With DFT-r2SCAN, we obtain for Cu3Nb2O8 (P-1) a K_0 of 118 GPa.
In the lab, FeCo (Pm-3m) shows a bulk modulus of 188 GPa (300 K). With DFT-r2SCAN, we obtain for CsCl-type FeCo a K_0 of 200 GPa.
With r2SCAN+U, we obtain for NiV₃O₈ (P1, No. 1) a K_0 of 149 GPa.
Calculations on TbRhIn (P-62m, No. 189) with DFT-r2SCAN yield a K_0 of 107 GPa.
With DFT-r2SCAN, we obtain for CaCu₉Cd₂ (P4/mbm, No. 127) a K_0 of 111 GPa.
Calculations on La6OsO12 (R-3) with DFT-r2SCAN yield a K_0 of 129 GPa.
With DFT-r2SCAN, we obtain for Li₂Ni₅Si (P4/mmm, No. 123) a K_0 of 99 GPa.
Calculations on GaAlAsP (R3m) with DFT-r2SCAN yield a K_0 of 81 GPa.
Calculations on Ag₂MgSnS₄ (P-42m, No. 111) with DFT-r2SCAN yield a K_0 of 57 GPa.
Calculations on Ni3InN (Pm-3m) with r2SCAN+rVV10 yield a K_0 of 210 GPa.
With DFT-PBEsol, we obtain for MgNi₂Sb (Fm-3m, No. 225) a K_0 of 128 GPa.
With DFT-r2SCAN, we obtain for MnAl12 (Im-3) a K_0 of 82 GPa.
Calculations on K₄Nb₁₅O₂₄ (C2/m, No. 12) with DFT-r2SCAN yield a K_0 of 171 GPa.
Calculations on Ga2SiTe (I-42d) with DFT-r2SCAN yield a K_0 of 57 GPa.
With DFT-r2SCAN, we obtain for Sr₃GaGe₃ (C2/m, No. 12) a K_0 of 42 GPa.
With DFT-r2SCAN, we obtain for Pd2Au7 (C2/m) a K_0 of 162 GPa.
Calculations on Ru2Al3 (I4/mmm) with DFT-r2SCAN yield a K_0 of 195 GPa.
With DFT-r2SCAN, we obtain for CaGdAlO₄ (Aem2, No. 39) a K_0 of 166 GPa.
With DFT-r2SCAN, we obtain for MnP-type PdSi (Pnma, No. 62) a K_0 of 163 GPa.
Calculations on Zn(N₃)₂ (C2, No. 5) with DFT-r2SCAN yield a K_0 of 20 GPa.
Calculations on Ti₂AlB₂ (P-6m2, No. 187) with DFT-r2SCAN yield a K_0 of 166 GPa.
With DFT-r2SCAN, we obtain for Zr₂S (Pnnm, No. 58) a K_0 of 136 GPa.
Calculations on Sn₂SiSe₆ (C2/c, No. 15) with r2SCAN+rVV10 yield a K_0 of 17 GPa.
Calculations on BaAlGeF (P4/nmm, No. 129) with r2SCAN+rVV10 yield a K_0 of 56 GPa.
Calculations on Cu2Ga2Se3S (C2) with r2SCAN+rVV10 yield a K_0 of 77 GPa.
With DFT-r2SCAN, we obtain for ErPtGe (Pnma) a K_0 of 138 GPa.
With r2SCAN+rVV10, we obtain for AgSnSe₂ (R-3m, No. 166) a K_0 of 72 GPa.
Calculations on Ba2AlGe2 (Ibam) with DFT-r2SCAN yield a K_0 of 34 GPa.
With r2SCAN+U, we obtain for CaCu₂V₂O₈ (P2₁/c, No. 14) a K_0 of 75 GPa.
Calculations on Co₆Zn₅In (P2/m, No. 10) with DFT-r2SCAN yield a K_0 of 142 GPa.
Calculations on Sn₆Se₅ (C2/m, No. 12) with r2SCAN+rVV10 yield a K_0 of 37 GPa.
Calculations on Fe2Co3Ge (P-3m1) with DFT-r2SCAN yield a K_0 of 200 GPa.